beta-Si3N4 (P63/m) by HSEsol → theoretical smallest direct gap 5.866 eV; vs observed: Si3N4 (c (cubic), Fd-3m): band gap = 4.8 eV
hexagonal Y2O3(0001) surface (P-3m1), 5.8 Å film by r²SCAN → theoretical smallest direct gap 4.827 eV; vs observed: bulk Y2O3 (cubic, Ia-3): band gap = 5.6 eV
Hf3S4Se2 (C2/m) by rev-vdW-DF2 → theoretical smallest direct gap 0.895 eV
ZnMg5O6(010) surface (Cmmm), 6.3 Å film by r²SCAN → theoretical smallest direct gap 3.963 eV
KCsS(110) surface (F-43m), 13.7 Å film by HSE06@PBE → theoretical smallest direct gap 2.736 eV
3R-MoSe2 (R3m), 2D slab, 2 layers by HSE06@PBE → theoretical smallest direct gap 1.889 eV; vs observed: bulk MoSe2 (P63/mmc): smallest direct gap = 1.47 eV (single crystal, optical absorption)
SnHfO4(010) surface (P2_1/m), 3.4 Å film by PBE → theoretical smallest direct gap 2.937 eV
Ca4P2O (I4/mmm) by PBE+D3(BJ) → theoretical smallest direct gap 1.460 eV
GaInNAs, thin (11-20)-oriented layer, about 7 Å thick (on the ordered crystal's own axes) by PBE → theoretical smallest direct gap 0.454 eV
GaAlPAs (Pmc2_1) by PBEsol → theoretical smallest direct gap 1.204 eV
CuInSSe (R3m) by HSE06 → theoretical smallest direct gap 0.324 eV; vs observed: CuInSSe (alloy, I-42d): band gap = 1.2 eV
SnSi3(11-20) surface (P3m1), 4.0 Å film, hydrogen-capped by LDA → theoretical smallest direct gap 2.974 eV
ZnPbPF(100) surface (P4/nmm), 4.0 Å film by HSE06@PBE → theoretical smallest direct gap 2.251 eV
In3PAs2 (P3m1) by PBE (remark: doubtful: the gap is so narrow that the bands may be crossed or inverted) → theoretical smallest direct gap 0.055 eV; vs observed: In3PAs2 (alloy, F-43m): band gap = 0.7 eV (0 K, transmission edge and photoluminescence)
epsilon-MoO3 by HSEsol → theoretical smallest direct gap 3.962 eV; vs observed: MoO3 (orthorhombic alpha-MoO3, Pnma): smallest direct gap = 3.2 eV (nanostructure, diffuse reflectance spectroscopy)
Li2BiNbO6 (R-3) by r²SCAN → theoretical smallest direct gap 2.188 eV
rhombohedral AlBiO3 by PBE+D4 → theoretical smallest direct gap 2.935 eV
Sn2GeSeTe2 (P2_1/m) by HSE06@PBE (remark: doubtful: the step to a band edge, which was taken from another method's bands, may not hold here) → theoretical smallest direct gap 0.395 eV
Na2S, thin (111)-oriented layer, about 11 Å thick by HSE06@PBE → theoretical smallest direct gap 3.367 eV
SnO2 (Pbca) by HSE03 → theoretical smallest direct gap 2.756 eV; vs observed: SnO2 (rutile, P42/mnm): band gap = 3.8 eV (powder, UV-vis-NIR diffuse reflectance)
BTaO4 (I4_1/amd) by HSE06@PBE → theoretical smallest direct gap 5.675 eV
α-quartz GeO2(0001) surface (P3_221), 9.5 Å film by PBE → theoretical smallest direct gap 3.494 eV; vs observed: bulk GeO2 (hexagonal, quartz type, P3121): band gap = 6.6 eV
SiP2 (Pbam), sheet, 3 layers by vdW-DF2 → theoretical smallest direct gap 1.149 eV; vs observed: bulk SiP2 (Pbam): optical gap = 1.89 eV (300 K, optical absorption)
Sr2Li2CTe (Pmn2_1) by GLLB-SC → theoretical smallest direct gap 1.740 eV
wurtzite CdTe(11-20) surface, 11.5 Å film by PBE0@PBE → theoretical smallest direct gap 2.806 eV; vs observed: CdTe (P63mc): band gap = 1.47 eV (film, UV-Vis absorption)
SnHf2S3Se3 (Cm), 2D slab, 1 layer by PBE0@PBE → theoretical smallest direct gap 2.387 eV
Ge2BiSbTe5(010) surface (Cm), 12.1 Å film by r²SCAN → theoretical smallest direct gap 0.795 eV
AlN(10-10) surface, 5.4 Å film by HSE06@PBE → theoretical smallest direct gap 3.840 eV; vs observed: bulk AlN (adamantine, P63mc): band gap = 6.2 eV (300 K)
Cu2GaAlO4 (C2/m), (010) surface, 4.4 Å film by PBE → theoretical smallest direct gap 0.805 eV
Al4PAs2Sb(010) surface (Cm), 4.1 Å film by HSE06 → theoretical smallest direct gap 2.715 eV
Al2CO (P-6m2) by LDA → theoretical smallest direct gap 1.811 eV
KO3Cl, (010) film, about 11 Å thick, with Se for the outermost O by r²SCAN → theoretical smallest direct gap 2.660 eV